Computed values

| compound | space group | case | theory | remark | result | observed |
|---|---|---|---|---|---|---|
| 2H-YCuO₂ | - | Mn at the Cu position (MnCu), substitution level 1/8 | HSEsol | - | calculated largest gap near E_F 1.423 eV; calculated electronic gap between occupied and empty levels 1.402 eV; total spin magnetic moment of the cell 4 μB; maximum atom-resolved spin moment 3.595 μB | undoped YCuO2 (phase not stated): optical gap 3.5 eV |
| TiMoSiC3 | P3m1 | B substituting for C (site 1 of 6), 1 in 18 | DFT-r2SCAN | - | DOS near E_F (about ±0.4 eV) 0.256 states/eV per atom | - |
| cubic TiPdZn₂ | F-43m, #216 | neutral Ti vacancy (VTi), 32-atom supercell, referenced to the pure elements | DFT-r2SCAN | - | defect formation energy 0.93 eV | - |
| Sr6Te5Se | C2/m | - | DFT-r2SCAN | - | volume 36.6 Å3/atom | - |
| YSc3Al2N6 | P-3m1 | neutral Y vacancy, 48-atom cell | DFT-HSE06 | doubtful: the moment doesn't fit the electron count, so bands are partly filled on this k-mesh | calculated largest gap near E_F 1.094 eV; calculated electronic gap between occupied and empty levels 0.000 eV; total spin magnetic moment of the cell 2.5 μB; maximum atom-resolved spin moment 0.229 μB | - |
| monoclinic YAu₄ | C2/m, #12 | - | DFT-HSE06 | - | DOS near E_F (about ±0.4 eV) 0.236 states/eV per atom | - |
| monoclinic K₂ScBiTe₄ | P2/m, #10 | I at the Te position (ITe) (next to 2 Bi, 3 K and 1 Sc), substitution level 1/16 | DFT (LDA) | doubtful: it includes the strain energy of another functional's geometry | substitutional energy -0.07 eV | - |
| monoclinic ordered Sc₂Te₀.₇₅Se₂.₂₅ | C2, #5 | - | DFT-r2SCAN | - | E_f -1.83 eV atom⁻¹ | - |
| RhPd3 | I4/mmm | (100) surface, 5.8 Å film | DFT-HSE06 | - | net magnetization 0.70 μB/atom | - |
| monoclinic Ge₂SnCl₇F | Cm, #8 | - | r²SCAN+rVV10 | - | E_f -1.18 eV atom⁻¹ | - |
| tetragonal ordered Mg₀.₄Hg₀.₂Zn₀.₄Se | I-4m2, #119 | P at the Se position (PSe) (next to 4 Mg), substitution level 1/25 | DFT-HSE06 | - | substitutional energy 3.48 eV | - |
| tetragonal Sc₃Zn₂In | P4/mmm, #123 | Ti at the Sc position (TiSc) (8-fold site), substitution level 1/12 | DFT-PBEsol | - | substitutional energy 0.53 eV | - |
| orthorhombic barium metaniobate | Pbam, #55 | Ge at the O position (GeO) (site 3 of 3), 4.17% Ge doping | DFT-PBEsol | - | calculated largest gap near E_F 1.736 eV; calculated electronic gap between occupied and empty levels 0.459 eV | undoped BaNb2O6 (C2221): band gap 3.84 eV (powder, diffuse reflectance) |
| hexagonal Hf₃Ti₂Ge₃ | P6₃/mcm, #193 | Si at the Ge position (SiGe), substitution level 1/12 | SevenNet-0 (machine-learned potential) | - | substitutional energy -0.19 eV | - |
| cubic HfNbMn₂ (110) surface | Fm-3m, #225 | t_film = 6.5 Å | mBEEF | - | calculated electronic band gap 0.00 eV | - |
| trigonal ordered Ba₀.₅Ca₀.₅AuAs (11-20) surface | P-3m1, #164 | t_film = 8.9 Å | HSEsol+SOC | - | electron affinity χ 3.23 eV | - |
| hexagonal La₂PtAs₂ | P6₃/mmc, #194 | Bi at the As position (BiAs) (6-fold site), substitution level 1/12 | DFT-HSE06 | - | DOS near E_F (about ±0.4 eV) 0.121 states/eV per atom | - |
| orthorhombic Au₅Ag (100) surface | Cmmm, #65 | t_film = 12.4 Å | DFT-HSE06 | - | DOS near E_F (about ±0.2 eV) 0.223 states/eV per atom | - |
| tetragonal ordered PbSe₀.₅Te₀.₅ (101) surface | I4₁/amd, #141 | t_film = 11.2 Å | DFT-r2SCAN | - | γ_surf 0.24 J/m2 | - |
| hexagonal lanthanum fluorosulfide (11-20) surface | P-6m2, #187 | t_film = 8.2 Å | vdW-DF-cx | doubtful: it includes the strain energy of another functional's geometry | γ_surf 0.98 J/m2 | - |
| Zr₃Ta₂C₅ | - | (100)-cut slab, film thickness ~14 Å, {211}-oriented with respect to the parent cubic axes | HISS | - | vacuum work function 4.76 eV | - |
| monoclinic ordered W₀.₇₅Mo₀.₂₅ | C2/m, #12 | - | DFT (LDA) | - | DOS near E_F (about ±0.4 eV) 0.536 states/eV per atom | - |
| NiAl₂ | - | (100)-cut slab, ~13 Å slab cut parallel to {111} of the cubic parent structure, with In occupying the outermost Al sites | DFT (LDA) | doubtful: the cells may differ in a second way, such as a distortion that only some of them made, so their differences needn't come from the stated change | vacuum work function 4.33 eV | - |
| trigonal TiPt₂Se₃Te₃ | P3m1, #156 | - | r²SCAN+D3(BJ)-ATM | - | DOS near E_F (about ±0.4 eV) 0.391 states/eV per atom; spin polarization near the Fermi level 36.31 %; maximum atom-resolved spin moment 0.345 μB | - |
| tetragonal Ba₂Y₂Bi₂S (100) surface | I4/mmm, #139 | t_film = 12.9 Å | HSE12s | - | DOS near E_F (about ±0.2 eV) 0.802 states/eV per atom | - |
| Ca3YZr2N6 | C2/m | (010) surface, 5.0 Å film | DFT-HSE06 | doubtful: it includes the strain energy of another functional's geometry | γ_surf 2.39 J/m2 | - |
| monoclinic Hf₃S₃Se₂Te | Cm, #8 | 2D sheet, layer number N = 1 | DFT (LDA) | doubtful | ionization energy 5.32 eV | - |
| trigonal In₃PAs₂ (10-10) surface | P-3m1, #164 | t_film = 13.7 Å | MS-B86bl | doubtful: it includes the strain energy of another functional's geometry | γ_surf 0.58 J/m2 | - |
| rhombohedral ScZrPSe (11-20) surface | R3m, #160 | t_film = 7.3 Å | HISS | doubtful: it includes the strain energy of another functional's geometry | γ_surf 1.40 J/m2 | - |
| Li2RaGeSe4 | I-42m | (100) surface, 10.5 Å film | MS0 | doubtful: it includes the strain energy of another functional's geometry | γ_surf 0.39 J/m2 | - |
| Th₂Ge | - | (101)-cut slab, ~12 Å thick, outermost Ge replaced by Ga | SG4 | - | vacuum work function 3.03 eV | - |
| tetragonal Fe₂CoPd₃ (101) surface | P4/mmm, #123 | t_film = 10.3 Å | DFT-HSE06 | doubtful: it includes the strain energy of another functional's geometry | γ_surf 1.56 J/m2 | - |